First-principles data

| Crystal | Symmetry | System | Functional | Remark | Volume per atom [Å3/atom] | experiment |
|---|---|---|---|---|---|---|
| InGaAsP | P-4m2 | -0.75% uniaxial strain along [001] | r²SCAN | - | 24.1 | - |
| lanthanum niobate (LaNbO$_4$) | I4$_1$/a, no. 88 | biaxially strained by +1.6% in the (001) plane | PBEsol | - | 14.1 | unstrained LaNbO4 (C2/c): volume 13.85 Å³/atom (diffraction) |
| AsBCa$_3$O$_3$ | P6$_3$/mmc, no. 194 | - | LDA | - | 16.2 | - |
| Zr2InN | R-3m | - | HSE03 | - | 17.3 | - |
| Cd$_3$S$_2$Te$_3$Zn$_2$ | Imm2, no. 44 | - | PET-MAD-S 1.6 (machine-learned potential) | - | 28.3 | - |
| AlAs$_2$Ga$_4$P$_3$ | Imm2, no. 44 | - | LDA | - | 20.7 | - |
| dihafnium sulfide (Hf$_2$S) | P6$_3$/mmc, no. 194 | biaxially strained by +0.75% in the (0001) plane | MACE-MPA-0 (machine-learned potential) | - | 19.8 | - |
| hafnium titanate (HfTiO$_4$) | Pmc2$_1$, no. 26 | - | HSE06 | - | 18.4 | - |
| F$_3$MgTl fluoroperovskite | - | - | PBEsol | - | 13.5 | - |
| BiSSbSeTe | Cm, no. 8 | biaxially strained by -1% in the (100) plane | PET-OMat-S+D3(BJ) (machine-learned potential) | - | 28.2 | - |
| NiAs-type AlP | P63/mmc | at 4 GPa | PBEsol | - | 15.4 | - |
| MoNa$_2$O$_2$Se$_2$ | C2/c, no. 15 | - | HISS | doubtful: it relaxed to a cell whose proportions differ from the given one's by over 8% | 23.5 | - |
| Ni3In2Ge | P6/mmm | -0.8% biaxial strain in the (11-20) plane | r²SCAN | - | 15.9 | - |
| strontium iridium rhodium oxide SrIrRhO$_6$ | P312, no. 149 | - | MS-PBEl | doubtful | 14.3 | - |
| Ca3AlGa2Si2NbO14 | C2 | -0.5% uniaxial strain along [100] | r²SCAN | - | 12.1 | - |
| zinc aluminate spinel | - | - | WC | - | 9.5 | volume 9.46 Å³/atom (diffraction) |
| Ruddlesden–Popper O$_7$Sr$_3$Ti$_2$ | I4/mmm, no. 139 | - | PBEsol | - | 12.8 | volume 12.92 Å³/atom (diffraction) |
| Y2ZnSi2 | Immm | - | r²SCAN | - | 20.3 | - |
| LiTe | P-1 | - | r²SCAN | - | 27.8 | - |
| ilmenite-type magnesium metagermanate | R-3, no. 148 | biaxially strained by +3% in the (10-10) plane | rigid-ion Morse (force field) | - | 10.3 | unstrained MgGeO3 (R-3): volume 9.67 Å³/atom (diffraction) |
| Cd$_3$Mg$_2$STe$_4$ | R3m, no. 160 | - | r²SCAN | - | 32.4 | - |
| calcium zinc oxide CaZn$_7$O$_8$ | P3m1, no. 156 | biaxially strained by +2.25% in the (10-10) plane | rigid-ion Morse (force field) | - | 12.5 | - |
| Nb$_3$ZnPt$_4$ intermetallic | I4/mmm, no. 139 | - | PET-OMat-S (machine-learned potential) | - | 16.2 | - |
| Mn$_2$NiPt$_9$ intermetallic | P-3m1, no. 164 | - | PET-OMat-S (machine-learned potential) | - | 14.9 | - |